GLLB-SC predicts that ScBi$_2$GaO$_6$ (R3) has a calculated minimum direct energy gap of 5.264 eV.

PBEsol+D3 predicts that a sheet of PbHgSe2 (+1.5% biaxial strain in its plane) has a calculated minimum direct energy gap of 0.625 eV.

r²SCAN predicts that Cd$_4$Se$_2$STe (Pmm2) has a calculated minimum direct energy gap of 0.828 eV.

HSE06@PBE gives CsRb$_3$Se$_6$ (Cm) ((001)-plane biaxial strain: -4.5%, cell clamped out of plane) a calculated minimum direct energy gap of 1.399 eV.

In experiments on unstrained SiO2 (P42/mnm), the optical gap is 8.75 eV (single crystal, 290 K, optical absorption threshold). PBE+D3 predicts that beta-tridymite SiO2 (P63/mmc) (+1.2% biaxial strain in the (0001) plane) has a calculated minimum direct energy gap of 5.333 eV.

HSE06@PBE predicts that LiCdPO$_4$ (I$\bar{4}$) ((110)-plane biaxial strain: +1.6%, cell clamped out of plane) has a calculated minimum direct energy gap of 5.303 eV.

GGA-PBE gives NaLiZrMoO$_6$ (R3) a calculated minimum direct energy gap of 2.488 eV.

Experimentally, unstrained NaNbO3 (Pbcm) has a smallest direct gap of 4.45 eV (295 K, spectroscopic ellipsometry). GW (G₀W₀@PBEsol) gives NaNbO3 (R3m) (+2.4% biaxial strain in the (0001) plane) a calculated minimum direct energy gap of 5.042 eV.

HSE06@PBE predicts that GeBr$_4$ (P$\bar{4}$3m) (under biaxial strain of +3% in the (001) plane) has a calculated minimum direct energy gap of 3.688 eV.

HSE06@PBE predicts that CdZnGa$_4$O$_8$ (F$\bar{4}$3m) has a calculated minimum direct energy gap of 3.333 eV.

SCAN predicts that Na$_3$ScF$_6$ (Fm$\bar{3}$m) has a calculated minimum direct energy gap of 6.518 eV.

GGA-PBEsol predicts that In$_4$ScAlN$_6$ (P3m1) (under 20 GPa pressure) has a calculated minimum direct energy gap of 0.952 eV.

When AgGaS2 (I-42d) is measured, the band gap is 2.64 eV (300 K, direct, absorption). PW91 predicts that AgGaS2 (R3m) has a calculated minimum direct energy gap of 0.818 eV.

GGA-PBE predicts that Ba$_2$SrTi$_3$O$_9$ (Cmmm) has a calculated minimum direct energy gap of 1.998 eV.

r²SCAN gives Ge2CO6 (C222) (at 7.5 GPa) a calculated minimum direct energy gap of 4.532 eV.

In experiments on Ba2BiTaO6 (R-3), the band gap is 3.2 eV (film, 40 nm, optical absorption). r2SCAN+rVV10 gives rhombohedral double perovskite Ba$_2$BiTaO$_6$ a calculated minimum direct energy gap of 2.875 eV.

PBE+D3(BJ) gives beta-LiAlH$_4$ (+2% [001] uniaxial strain, lateral dimensions fixed) a calculated minimum direct energy gap of 3.845 eV.

HSE06@PBE predicts that NaLiC$_2$ (C2/c) has a calculated minimum direct energy gap of 4.778 eV.

GW (G₀W₀@PBE) predicts that GeSi$_3$ (P$\bar{4}$m2) has a calculated minimum direct energy gap of 1.137 eV.

Measurements on BN (hexagonal layered, P63/mmc) find a smallest direct gap of 6.36 eV (film, 300 K, photocurrent excitation spectroscopy). PBE0@PBE gives hexagonal BN (-2.4% [0001] uniaxial strain, lateral dimensions fixed) a calculated minimum direct energy gap of 5.393 eV.

HSE06@PBE predicts that ZnGeO$_2$ (Cmc2$_1$) has a calculated minimum direct energy gap of 3.024 eV.

In experiments on unstrained CaTiO3 (orthorhombic perovskite, Pnma), the smallest direct gap is 3.5 eV (Gamma-Gamma, approximate). GW (G₀W₀@PBE) gives CaTiO3 (Pm-3m) (on the lattice of PbTiO3) a calculated minimum direct energy gap of 3.593 eV.

In experiments on unstrained LaLuO3 (perovskite, Pnma), the optical gap is 5.6 eV. r2SCAN+rVV10 gives LaLuO3 (P63/mmc) (on the lattice of YLuO3) a calculated minimum direct energy gap of 4.020 eV.

GGA-PBE gives SnSi$_5$C$_6$ (P3m1) ((0001)-plane biaxial strain: +2.25%, cell clamped out of plane) a calculated minimum direct energy gap of 2.522 eV.

In experiments on MgTe (zincblende, F-43m), the band gap is 3.4 eV (direct, low temperature). revPBE predicts that NiAs-type MgTe (P6$_3$/mmc) has a calculated minimum direct energy gap of 1.753 eV.

HSE06@PBE gives Mo$_2$S$_3$Se (Pmn2$_1$) (under biaxial strain of +3% in the (010) plane) a calculated minimum direct energy gap of 1.424 eV.

HSE03 predicts that LiBiTi$_2$O$_6$ (P4/mmm) has a calculated minimum direct energy gap of 3.580 eV.

In experiments on unstrained ZnSe (F-43m), the band gap is 2.69 eV. PBEsol0 predicts that zinc-blende ZnSe (F-43m) (-0.5% biaxial strain in the (001) plane) has a calculated minimum direct energy gap of 2.524 eV.

HSE06@PBE predicts that HfZrGeSiO$_8$ (I$\bar{4}$) (under biaxial strain of -1.6% in the (001) plane) has a calculated minimum direct energy gap of 6.519 eV.

GW (G₀W₀@PBEsol) gives Sc2InAlN4 (I-4m2) (+0.8% biaxial strain in the (100) plane) a calculated minimum direct energy gap of 2.823 eV.

HSE gives antifluorite K$_2$SnCl$_6$ (under biaxial strain of +1.5% in the (001) plane) a calculated minimum direct energy gap of 3.763 eV.

HSE06@PBE gives In2SeS (P3m1) (at 3 GPa) a calculated minimum direct energy gap of 1.314 eV.